Computed values

Ti in Im-3m, No. 229 was studied in PBEsol, where its DOS near EF (about ±0.2 eV) equals 2.289 states/eV per atom and its mean Fermi velocity ⟨vF⟩ equals 2.977 10⁵ m/s.

Within r2SCAN, Na4MnN2S in P4/mmm, No. 123 (at 3 gigapascals) is found to have a DOS near EF (about ±0.2 eV) of 0.231 states/eV per atom.

CoNiB2 in Amm2, No. 38 (+3% biaxial strain parallel to (001), zero out-of-plane strain) was studied in PBEsol, where its DOS near EF (about ±0.2 eV) equals 0.551 states/eV per atom, its mean Fermi velocity ⟨vF⟩ equals 3.123 10⁵ m/s and its strain energy per atom equals 25.46 meV per atom.

β′-AgZn in Pm-3m, No. 221 (shear strain of +0.75% between the [001] and [110] directions) was studied in PBEsol, where its DOS near EF (about ±0.2 eV) equals 0.240 states/eV per atom, its mean Fermi velocity ⟨vF⟩ equals 14.16 10⁵ m/s, its strain energy per atom equals 0.067 meV per atom and its τ_shear equals 0.328 GPa.

Within PBE, YNiC2 in Amm2, No. 38 is found to have a DOS near EF (about ±0.2 eV) of 0.323 states/eV per atom and a mean Fermi velocity ⟨vF⟩ of 3.494 10⁵ m/s.

Within LDA, IrPt2NiSi4 in Pm, No. 6 is found to have a DOS near EF (about ±0.2 eV) of 0.252 states/eV per atom.

WPtS4 in P-6m2 (-2% biaxial strain in the (0001) plane) was studied in PBE+D3(BJ), where its DOS near EF (about ±0.2 eV) equals 0.577 states/eV per atom, its strain energy per atom equals 8.421 meV per atom and its mean in-plane stress σ∥ (positive = tensile) equals -3.469 GPa.

La6AlSb in P4/mmm, No. 123 was studied in revPBE, where its DOS near EF (about ±0.2 eV) equals 1.325 states/eV per atom.

cubic perovskite SrVO3 was studied in BLYP, where its DOS near EF (about ±0.2 eV) equals 0.365 states/eV per atom and its spin polarisation near the Fermi level equals 15.03 %.

Within PBEsol, a sheet of TiReS4 is found to have a DOS near EF (about ±0.2 eV) of 0.305 states/eV per atom.

Within PBE, WTiSi2 in Pmm2, No. 25 (under biaxial strain of +2% in the (001) plane) is found to have a DOS near EF (about ±0.2 eV) of 0.409 states/eV per atom and a mean Fermi velocity ⟨vF⟩ of 5.979 10⁵ m/s.

Within LDA, L10 FePd in P4/mmm, No. 123 (at 1.5 gigapascals) is found to have a DOS near EF (about ±0.2 eV) of 0.654 states/eV per atom, a mean Fermi velocity ⟨vF⟩ of 4.689 10⁵ m/s, a spin polarisation near the Fermi level of -55.44 % and a maximum local spin moment of 2.806 Bohr magnetons. In the lab, FePd (P4/mmm) at ambient pressure shows an ordered moment of 3.01 μB (for Fe, extrapolated from room temperature to 0 K, by neutron diffraction).

A sheet of Hf2TiSe6 (+1% uniaxial strain along the shortest lattice vector) was studied in PBEsol, where its DOS near EF (about ±0.2 eV) equals 0.195 states/eV per atom, its strain energy per atom equals 0.553 meV per atom and its in-plane uniaxial stress (+ tensile, − compressive) equals 0.597 N/m.

HfFeCoNi in Pmm2 was studied in WC, where its DOS near EF (about ±0.2 eV) equals 0.936 states/eV per atom, its mean Fermi velocity ⟨vF⟩ equals 2.264 10⁵ m/s, its spin polarisation near the Fermi level equals -65.32 % and its maximum local spin moment equals 2.530 Bohr magnetons.

Within r2SCAN, MnFePd6 in Fm-3m, No. 225 (under biaxial strain of -1.5% in the (001) plane) is found to have a DOS near EF (about ±0.2 eV) of 0.618 states/eV per atom and a maximum local spin moment of 4.083 Bohr magnetons.

Within PBEsol, NbCo in Pm-3m, No. 221 (remark: doubtful) is found to have a DOS near EF (about ±0.2 eV) of 1.039 states/eV per atom.

Within r2SCAN, a sheet of ReSSe is found to have a DOS near EF (about ±0.2 eV) of 0.295 states/eV per atom.

GeSi4C4Sn in P3m1, No. 156 (at 6 gigapascals) was studied in GFN1-xTB (tight binding), where its DOS near EF (about ±0.2 eV) equals 0.221 states/eV per atom.

A sheet of ordered ZrS0.5Se1.5 (at the lattice parameters of Mo2SSe3) was studied in PBEsol (remark: doubtful), where its DOS near EF (about ±0.2 eV) equals 0.545 states/eV per atom.

CrMnSi2 in Pmn2_1, No. 31 (at the lattice parameters of TiMnSi2) was studied in PBEsol (remark: doubtful), where its DOS near EF (about ±0.2 eV) equals 0.602 states/eV per atom and its spin polarisation near the Fermi level equals -36.90 %.

Within AM05, B2 TiRu in Pm-3m, No. 221 is found to have a DOS near EF (about ±0.2 eV) of 0.261 states/eV per atom and a mean Fermi velocity ⟨vF⟩ of 6.900 10⁵ m/s.

Within PBE+D3(BJ), Ta2SnS6 in C2/m is found to have a DOS near EF (about ±0.2 eV) of 0.206 states/eV per atom.

Within r2SCAN, Ti3Cu2Al2 in I4mm, No. 107 (-4.5% biaxial strain parallel to (001), zero out-of-plane strain) is found to have a DOS near EF (about ±0.2 eV) of 0.624 states/eV per atom, a strain energy per atom of 58.73 meV per atom and a mean in-plane stress σ∥ (positive = tensile) of -15.13 GPa.

Within LDA, Hg3P2 in Pn-3m, No. 224 is found to have a DOS near EF (about ±0.2 eV) of 0.431 states/eV per atom.

Within PBEsol, CrAl2 in P6/mmm, No. 191 is found to have a DOS near EF (about ±0.2 eV) of 0.723 states/eV per atom, a mean Fermi velocity ⟨vF⟩ of 2.539 10⁵ m/s, a free-carrier plasma energy averaged over all directions of 3.631 eV, a basal-plane Drude plasma energy ħω_p of 3.890 eV, an unscreened plasma frequency along c of 3.049 eV and a direction-averaged ρλ of 11.26 10⁻¹⁶ Ω m².

MgCu2 in Fd-3m (-2.25% biaxial strain in the (111) plane) was studied in PBE, where its DOS near EF (about ±0.2 eV) equals 0.404 states/eV per atom.

Zr4InAlN2 in P-6m2, No. 187 (under biaxial strain of +1% in the (0001) plane) was studied in PBEsol, where its DOS near EF (about ±0.2 eV) equals 0.373 states/eV per atom, its strain energy per atom equals 2.414 meV per atom and its mean in-plane stress σ∥ (positive = tensile) equals 2.609 GPa.

Within PBEsol, MgCu4O5 in I-4, No. 82 is found to have a DOS near EF (about ±0.2 eV) of 0.944 states/eV per atom.

GeSiCSn in Pm, No. 6 (under biaxial strain of -0.5% in the (010) plane) was studied in PBEsol, where its DOS near EF (about ±0.2 eV) equals 0.311 states/eV per atom, its strain energy per atom equals 0.398 meV per atom and its mean in-plane stress σ∥ (positive = tensile) equals -0.653 GPa.

Within WC, BaSrNb2O6 in Fm-3m, No. 225 is found to have a DOS near EF (about ±0.2 eV) of 0.247 states/eV per atom.

Within rSCAN, ZrPtNi2Si4 in Pm is found to have a DOS near EF (about ±0.2 eV) of 0.373 states/eV per atom.

Within LDA, Hg4CI4 in I4/mmm is found to have a DOS near EF (about ±0.2 eV) of 0.414 states/eV per atom.